Computed values

crystal; space group; system; method; remark; result; lab value
rhombohedral Zr5CN4; R-3m; -; PET-OMAD-S (machine-learned potential); -; cell volume per atom 12 Å3/atom; -
orthorhombic lithium indium oxide; Cmmm; -; DFT-PBEsol; -; conduction-band effective mass 0.27 m0; -
tetragonal SnAs2S2Te2; I-4m2; -; MACE-MPA-0 (machine-learned potential); -; cell volume per atom 26 Å3/atom; -
orthorhombic Lu4PdGe8; Pmm2; under 2.5 GPa; DFT (LDA); -; cell volume per atom 18 Å3/atom; -
trigonal NbSiCSn; P3m1; -; PET-MAD-S 1.6 (machine-learned potential); without LO-TO splitting; highest phonon wavenumber at q = 0 (without LO–TO splitting) 791 cm⁻¹; -
HfCoGa; P-62m; -; DFT-PBEsol; -; "unit-cell edge length a 6.836 Å; cell length c 3.261 Å; volumetric mass density 11.60 g cm⁻³; mean nearest-neighbour (NN) spacing 2.530 Å; shortest bond length from Hf to its first coordination sphere 2.647 Å; maximum first-shell bond length around hafnium 2.913 Å"; -
Cd6Se5Te; R3; +1% uniaxial strain along [0001]; DFT (LDA); -; average transverse strain -0.320 %; -
hexagonal SnWTe4; P-6m2; -; PBE+rVV10L; -; computed Eg 0.0 eV; -
cubic rubidium bromide; Fm-3m; in the unit cell of KBr; DFT-PBE; -; conduction-band effective mass 0.35 m0; -
monoclinic Bi3SbTe6; Pm; -; PBE+D3(BJ); -; "unit-cell edge length a 7.551 Å; b-axis lattice constant 4.355 Å; cell length c 10.39 Å; volumetric mass density 7.581 g cm⁻³; mean nearest-neighbour (NN) spacing 3.066 Å; lattice parameter β (conventional cell) 104.0 degrees"; -
tetragonal SRO; I4/mcm; under 5 GPa; r2SCAN+rVV10; doubtful: it includes the strain energy of another functional's geometry; relative enthalpy ΔH vs. the Cmcm polymorph -79.30 meV atom⁻¹; -
monoclinic Bi2CrNiO6; C2/c; -; DFT-r2SCAN; -; net magnetic moment μ 0.4 Bohr magnetons per atom; -
monoclinic cesium bisulfate; -; under uniaxial strain of -2.4% in the [100] direction; DFT (LDA); -; computed direct band gap 5.449 eV; -
BaSrZr2Se6; P-6m2; on the lattice of BaSrZr2S6; SCAN; -; DOS within ~0.2 eV of EF 0.182 states/eV per atom; -
monoclinic HfZrTi2O8; Pm; -; DFT-PBE; -; "unit-cell edge length a 6.238 Å; b-axis lattice constant 3.896 Å; cell length c 9.381 Å; volumetric mass density 3.595 g cm⁻³; mean nearest-neighbour (NN) spacing 1.897 Å; lattice parameter β (conventional cell) 91.37 degrees"; -
Mg2NCl; R-3m; +3% shear strain between [11-20] and [1-100]; DFT (LDA); -; conduction-band effective mass 0.23 m0; -
trigonal CdHgZn2S4; P3m1; (0001) plane strained biaxially by +3%; DFT-r2SCAN; -; "unit-cell edge length a 4.089 Å; cell length c 25.87 Å; volumetric mass density 5.071 g cm⁻³; mean nearest-neighbour (NN) spacing 2.419 Å; shortest bond length from Cd to its first coordination sphere 2.529 Å; maximum first-shell bond length around cadmium 2.550 Å"; -
rhombohedral RuPt; R-3m; -; PET-MAD-S 1.6 (machine-learned potential); without LO-TO splitting; highest phonon wavenumber at q = 0 (without LO–TO splitting) 225 cm⁻¹; -
trigonal ordered Si0.5Ge0.5; P3m1; under uniaxial strain of +1% in the [0001] direction; DFT-PBE; -; "ΔE vs. the undeformed cell 0.981 meV atom⁻¹; axial stress under uniaxial loading (tensile positive) 1.516 GPa"; -
Nb5C6; P63/mcm; -; DFT-r2SCAN; -; "unit-cell edge length a 5.499 Å; cell length c 10.10 Å; volumetric mass density 6.741 g cm⁻³; mean nearest-neighbour (NN) spacing 2.212 Å; shortest bond length from Nb to its first coordination sphere 2.212 Å; maximum first-shell bond length around niobium 2.213 Å"; -
monoclinic ordered NiSi0.25Ge0.75; Cm; under uniaxial strain of -0.8% in the [100] direction; DFT-r2SCAN; -; computed Eg 0.0 eV; -
BiFeO3; R3c; -; DFT-PBE; "not the ground state; doubtful"; cell volume per atom 12 Å3/atom; volume 12.40 Å³/atom (10 K, diffraction)
tin monoxide; -; two-dimensional crystal; DFT-PBEsol; doubtful; hole effective mass (harmonic mean over directions) 5.083 m0; -
Mg16GdAl12; R3m; -; PBE+U; -; max. atomic spin moment ms 6.970 μ_B; -